Calculated properties

| Compound | Space group | System | Theory | Remark | Result | experiment |
|---|---|---|---|---|---|---|
| RbUO3Cl | P2_1/m | uniaxial strain ε = +2% along [100] | r2SCAN+SOC | - | calculated minimum direct band gap 1.661 eV | - |
| CuHg2AlTe4 | Pmn21 | -1% uniaxial strain along [100] | GW (G0W0 from HSE06) | - | calculated minimum direct band gap 0.896 eV; median photon energy hν for optical transitions 4.132 eV | - |
| magnesium lithium tin sulfide (MgLi2SnS4) | P-42m | - | r2SCANh | - | calculated minimum direct band gap 2.952 eV | - |
| Lu3Cu3SeS5 | P31m | shear strain of +1.5% between the [1-100] and [11-20] directions | HSE06 | - | calculated minimum direct band gap 3.002 eV; directionally averaged hole effective mass (harmonic mean) 0.759 m0; strain energy per atom 0.633 meV atom⁻¹; tangential stress 0.664 GPa | - |
| C5H8S3 | C2/c | - | revM06 | - | calculated minimum direct band gap 5.086 eV | - |
| Bi4Ge3O12 | I4/mmm | +1.5% uniaxial strain along [110] | HSE06+D3(BJ) | - | calculated minimum direct band gap 3.249 eV; median photon energy hν for optical transitions 7.924 eV | unstrained Bi4Ge3O12 (eulytite, I-43d): band gap = 4.1 eV (298 K, approximate value) |
| Sr2CuAuO4 | C2/m | - | LDA | - | calculated minimum direct band gap 1.078 eV | - |
| Zn4Sn3SiP8 | C2 | +2.4% biaxial strain in the (001) plane, other dimensions held | PBEsol | - | calculated minimum direct band gap 0.783 eV | - |
| AgNa2AsS4 | Pmn2_1 | - | r2SCAN | - | calculated minimum direct band gap 1.941 eV | - |
| NbMnRhAl intermetallic | F-43m | - | r2SCAN | - | calculated minimum direct band gap 0.351 eV | - |
| C6F4S4 | P21/c | - | HSE06+D3(BJ) | - | calculated minimum direct band gap 1.840 eV; directionally averaged hole effective mass (harmonic mean) 1.987 m0 | - |
| Ba2CuInO3S | P4/nmm | +4.5% shear strain between [110] and [001] | MN15 | doubtful: the cells may differ in a second way, such as a distortion that only some of them made, so their differences needn't come from the stated change | calculated minimum direct band gap 3.365 eV | - |
| La4Y3AlO12 | P-1 | -1.2% biaxial strain in the (100) plane | GW (G0W0 from HSE06) | - | calculated minimum direct band gap 6.843 eV | - |
| C34H24S2 | C2/c | - | r2SCAN+D3(BJ) | - | calculated minimum direct band gap 0.947 eV | - |
| Ag2ZnSiSe2Te2 | C2 | - | HSEsol | - | calculated minimum direct band gap 1.126 eV | - |
| BaAg2GeS3Se | P21 | - | HSE12 | - | calculated minimum direct band gap 1.912 eV | - |
| C6H3Cl3 | C2/c | at 1 gigapascals | LDA | - | calculated minimum direct band gap 3.382 eV | - |
| 1T-SnSe2 | - | biaxially strained by +1.5% in the (10-10) plane | MS-PBEl | - | calculated minimum direct band gap 1.419 eV | unstrained SnSe2 (P-3m1): smallest direct gap = 1.62 eV (optical measurement) |
| ScB4N5 | I-4 | - | HSE06 | - | calculated minimum direct band gap 5.222 eV; directionally averaged hole effective mass (harmonic mean) 1.522 m0 | - |
| AgHSe | Cc | - | B3PW91 | - | calculated minimum direct band gap 1.887 eV; median photon energy hν for optical transitions 5.818 eV | - |
| Cd2HfTiO6 | R3 | -3% uniaxial strain along [0001] | r2SCAN | - | calculated minimum direct band gap 3.794 eV | - |
| CuPS3 | P4_2/mnm | at 2 gigapascals | HSE06 | - | calculated minimum direct band gap 2.492 eV; directionally averaged hole effective mass (harmonic mean) 1.216 m0 | CuPS3 (P42/mnm) at ambient pressure: band gap = 2.2 eV (298 K, UV-vis diffuse reflectance) |
| cadmium magnesium titanium selenide (CdMgTiSe4) | I-4 | - | SG4 | - | calculated minimum direct band gap 1.567 eV | - |
| tin scandium telluride (SnSc6Te10) | R-3m | - | r2SCAN+D3(BJ) | - | calculated minimum direct band gap 0.850 eV | - |
| indium fluoride (In2F3) | C2/m | - | DSH | - | calculated minimum direct band gap 3.264 eV; median photon energy hν for optical transitions 5.851 eV | - |
| B7N3P3As | Imm2 | - | PBEsol | - | calculated minimum direct band gap 0.153 eV | - |
| ordered In0.8Al0.2P0.8Sb0.2 | Imm2 | - | HSE06 | - | calculated minimum direct band gap 1.025 eV; median photon energy hν for optical transitions 4.631 eV | - |
| zircon-type ScVO4 | I4_1/amd | - | PBEsol | - | calculated minimum direct band gap 2.579 eV | optical gap = 3.49 eV (77 K, lowest band of the luminescence excitation spectrum) |
| Al2STe2 | C2/m | - | HSE06+D3(BJ) | - | calculated minimum direct band gap 2.668 eV | - |
| scandium indium sulfide (ScInS2) | R3m | - | HSE06 | - | calculated minimum direct band gap 2.214 eV | - |
| C22H18N4O6S2 | P2_1/c | - | rVV10 | - | calculated minimum direct band gap 1.371 eV | - |
| B3 BeS | - | biaxially strained by -1.5% in the (111) plane | DD-RSH-CAM | - | calculated minimum direct band gap 7.092 eV | - |